Calculated properties

PBEsol run on Ruddlesden–Popper Sr₄Ti₃O₁₀, shear strain of +4.5% between the [110] and [001] directions finished: calculated band gap Eg = 1.80 eV; vs experiment: Sr4Ti3O10 (I4/mmm): band gap 3.39 eV (film, 49.3 nm, in the basal plane, ellipsometry and reflectivity)
HISS run on rhombohedral Fe₅Co₂Pd (R3m) finished: calculated band gap Eg = 0.00 eV
PBEsol+SOC run on tetragonal HfPd₆Sn (P4/mmm), in the unit cell of HfRh₆Sn finished: calculated band gap Eg = 0.00 eV
HSE06 run on triclinic V₂AgO₆ (P-1), pressurized to 2 GPa (remark: doubtful: the run may have ended in a false, metastable or unconverged electronic or spin state) finished: calculated band gap Eg = 0.00 eV